compound & space group & system & theory & remark & result & observed \\
\hline
SiN2O7 & P63/m & - & MACE-MPA-0 (machine-learned potential) & - & formation energy -0.42 eV per atom & - \\
Ba2TiSnO6 & Amm2 & uniaxial strain ε = +1% along [001] & SevenNet-l3i5+D3(BJ) (machine-learned potential) & - & volume 13.9 Å³ per atom & - \\
TiB12C2 & R-3m & - & DFT (PBEsol) & - & density 2.936 g/cm³; mean distance to the nearest neighbour 1.668 Å; lattice constant a 5.551 Å; lattice constant c 12.82 Å; mean distance from the Ti site to its 2 nearest neighbours 1.932 Å & - \\
CrH2 & Fm-3m & - & DFT (PBEsol) & not the ground state & magnetic moment 0.28 μB per atom & - \\
ordered WSe1.25Te0.75 & Cm & - & r2SCAN0 & - & calculated band gap 1.89 eV & - \\
ZnO & P42/mmc & - & DFT (PBEsol) & - & lowest optical phonon at the zone centre (negative if imaginary) 26.29 cm⁻¹ & - \\
LaSc2RuO6 & R3 & - & MACE-MPA-0+D3(BJ) (machine-learned potential) & - & formation energy -2.90 eV per atom & - \\
HfZrCN & P21/m & - & DFT (PBE) & - & density of states within about 0.2 eV of the Fermi level 0.252 states/eV per atom & - \\
PtPdSi2 & P21/m & - & r2SCAN meta-GGA & without LO-TO splitting & highest zone-center phonon 396 cm⁻¹ & - \\
ZrMo2O8 & P-3m1 & +1.5% biaxial strain in the (0001) plane, other dimensions held & PBE+D3(BJ) & - & static dielectric constant 13.3 & - \\
Zr2Mo2C3Si & P63mc & under uniaxial strain of -3% in the [0001] direction, other dimensions fixed & r2SCAN meta-GGA & - & density of states within about 0.4 eV of the Fermi level 0.335 states/eV per atom; energy relative to the unstrained cell 14.26 meV/atom; uniaxial stress, positive in tension -12.05 GPa & - \\
MgZn5O6 & P31m & -2.25% biaxial strain in the (0001) plane & optB88-vdW & - & electron effective mass 0.19 electron masses & - \\
ordered Zr0.5Ti0.5O2 & I-4m2 & biaxially strained by -1% in the (001) plane & MACE-MPA-0+D3(BJ) (machine-learned potential) & - & volume 13.1 Å³ per atom & - \\
ScGe2SbTe5 & P3m1 & +2.4% biaxial strain in the (0001) plane, other dimensions held & GW (G₀W₀@PBE) & - & calculated band gap 0.62 eV & - \\
SbB5N6 & P3m1 & - & r2SCAN+D3(BJ)-ATM+SOC & - & density of states within about 0.4 eV of the Fermi level 0.039 states/eV per atom & - \\
zincblende GaAs & - & uniaxial strain ε = -1.5% along [111] & DFT (PBE) & without LO-TO splitting & highest zone-center phonon 259 cm⁻¹ & unstrained GaAs (F-43m): highest zone-centre phonon 268.2 cm⁻¹ (far-infrared ellipsometry) \\
ordered SnS0.2Se0.4Te0.4 & Imm2 & - & DFT (PBEsol) & - & lattice constant a 4.266 Å; lattice constant b 6.075 Å; lattice constant c 21.37 Å; density 6.229 g/cm³; mean distance to the nearest neighbour 2.960 Å; shortest distance from S to its first shell of neighbours 2.884 Å & - \\
RuGe & Pm-3m & in the RuSi lattice & CHGNet 0.3.0 (machine-learned potential) & - & longitudinal speed of sound in a polycrystal 6.373 km/s; transverse speed of sound in a polycrystal 1.680 km/s; elastic Debye temperature 244.8 K & - \\
ordered Ba0.5Sr0.5HfO3 & P4/mmm & biaxially strained by +1.6% in the (001) plane & HSE06@PBE & - & calculated smallest direct gap 5.550 eV & - \\
Mn2BiAs & P-6m2 & - & RPBE & - & density of states within about 0.2 eV of the Fermi level 0.615 states/eV per atom; mean Fermi velocity 3.956 10⁵ m/s; spin polarisation near the Fermi level -21.87 %; largest spin moment on one atom 3.523 μB & - \\
ordered ZnGe0.5Si0.5N2 & P21 & - & PET-OMAD-S (machine-learned potential) & - & volume 10.8 Å³ per atom & - \\
Si3N4 & Fd-3m & in the Ge3N4 lattice & GLLB-SC & doubtful & hole mass (harmonic mean over directions) 0.933 m_e & - \\
BaBrI & F-43m & external pressure of 4 GPa & PET-OMAD-S+D3(BJ) (machine-learned potential) & without LO-TO splitting & highest zone-center phonon 128 cm⁻¹ & - \\
WMoSe6 & P4/mmm & - & revPBE & - & volume 30.7 Å³ per atom & - \\
Tl6TeO6 & R-3 & under uniaxial strain of +2.25% in the [1-100] direction, other dimensions fixed & DFT (PBE) & doubtful & electron effective mass 0.46 electron masses & - \\
NbOCl3 & P-421m & +2.4% uniaxial strain along [100] & r2SCAN+D3(BJ) & doubtful: the differences between the cells may be largely numerical noise or rounding & electron effective mass 6.25 electron masses & - \\
GdIrIn4 & P21/m & - & PBE+U & - & magnetic moment 0.00 μB per atom & - \\
wurtzite AlSb & - & external pressure of 0.5 GPa & DFT (PBE) & - & volume 29.8 Å³ per atom & AlSb (F-43m) at ambient pressure: volume 28.86 Å³/atom (diffraction) \\
Sn3ZrS4Se4 & P-3m1 & - & HSE06@PBE & - & calculated band gap 1.33 eV & - \\
SnSi2C3 & P3m1 & -3% equibiaxial strain in (0001), other strain components zero & DFT (PBE) & without LO-TO splitting & highest zone-center phonon 907 cm⁻¹ & - \\
AlSc2Ga3N6 & P3m1 & uniaxial strain ε = +2% along [0001] & MACE-MPA-0 (machine-learned potential) & - & energy relative to the unstrained cell 5.061 meV/atom; uniaxial stress, positive in tension 8.054 GPa & - \\
Na2LaYO4 & C2/m & -3% uniaxial strain along [100] & DFT (PBE) & - & volume 15.1 Å³ per atom & - \\